DFT results

CuNaSe (space group Cmme), +2% isotropic strain within the (001) plane | HSE06 hybrid DFT | photon energy at which the absorption coefficient reaches 10 μm⁻¹: 3.991 eV | optical reflectivity at a wavelength of 589 nm: 15.69 % | RI at 589 nm: 2.312 | k (589 nm): 0.000 | RI at 193 nm: 1.958 | k (193 nm): 1.598
Sn$_3$V$_2$S$_6$Se$_4$ (space group P3m1) | rev-vdW-DF2 | formation enthalpy: -0.54 eV per atom
NiV (space group P4/mmm) | r2SCAN meta-GGA | formation enthalpy: -0.18 eV per atom
HfS$_2$Br$_2$ (space group C2/m), +4.5% biaxial strain parallel to (001), zero out-of-plane strain | HSE06+D3 | mean nearest-neighbor separation: 2.432 Å | shortest S–X distance (X in the first shell): 2.049 Å | longest S–neighbour distance in the first coordination sphere: 2.049 Å
Ni$_4$Ti$_3$ (space group I4/mmm) | r2SCAN meta-GGA | C$_{33}$: 268.7 GPa | C$_{44}$: 73.63 GPa | ν$_{VRH}$: 0.373
Hf2CN (space group C2/m), at 4.5 GPa | N12 | calculated bandgap energy: 0.00 eV
1T-Sc$_2$CCl$_2$ | PBEsol+U+SOC | effective mass of electrons: 0.52 m0
MnHf$_4$ (space group Ibam), +1% isotropic strain within the (001) plane | BEEF-vdW | net magnetic moment μ: 0.17 μB per atom
Mn$_2$KBr$_7$ (space group Cmmm) | DFT (PBEsol) (remark: not the ground state; without LO-TO splitting) | maximum zone-center phonon frequency (no LO-TO splitting): 285 1/cm
Ce2AsCl2I (space group P4mm) | DFT-LDA | net magnetic moment μ: 0.30 μB per atom
Pd$_2$Pt$_5$In (space group I4/mmm) | MACE-MPA-0 (machine-learned potential) (remark: without LO-TO splitting) | maximum zone-center phonon frequency (no LO-TO splitting): 183 1/cm
Ti$_3$SrBa$_2$O$_9$ (space group Cm) | DFT-LDA | calculated bandgap energy: 2.05 eV
K$_5$CsAs$_2$ (space group P3m1) | PET-OMAD-S (machine-learned potential) | formation enthalpy: -0.32 eV per atom
hexagonal terbium sesquioxide, +1% isotropic strain within the (0001) plane | HSE06 hybrid DFT | largest local magnetic moment (spin contribution): 5.887 μ_B
Nb$_7$Ta (space group Immm) | HISS | calculated bandgap energy: 0.00 eV
SnK$_2$I$_6$ (space group Fm-3m) | DFT-LDA | calculated bandgap energy: 0.00 eV
diamond cubic Si (space group Fd-3m) | WC | average volume per atom: 20.1 Å^3/atom; vs experiment: volume = 20.02 Å³/atom (298 K, diffraction)
Ag$_3$Sr (space group R-3m) | PET-OMat-S (machine-learned potential) (remark: without LO-TO splitting) | maximum zone-center phonon frequency (no LO-TO splitting): 145 1/cm
Pt1 Se6 Ta1 Ti1 (space group Cm), under 2 GPa pressure | TM | average DOS within approximately ±0.2 eV of the Fermi level: 0.521 states/eV per atom
AlB3As4 (space group R3m) | OFR2 (remark: doubtful: it includes the strain energy of another functional's geometry) | formation enthalpy: -0.04 eV per atom
Cu4 Ge2 S1 Se4 Te1 (space group Cm), -1% biaxial strain parallel to (010) | HSE06 hybrid DFT | calculated bandgap energy: 0.96 eV
CdPt$_2$Cr (space group P4/mmm) | BEEF-vdW | average volume per atom: 16.3 Å^3/atom
ZnSn$_2$SSe$_2$ (space group Cmc2$_1$) | PET-MAD-S 1.6 (machine-learned potential) | lowest q = 0 optical phonon frequency ν$_{opt}$ (minus sign if imaginary): 42.75 1/cm
Sr$_2$Pd$_4$As$_3$Pb (space group P-4m2) | optB88-vdW (remark: doubtful: it includes the strain energy of another functional's geometry) | formation enthalpy: -0.70 eV per atom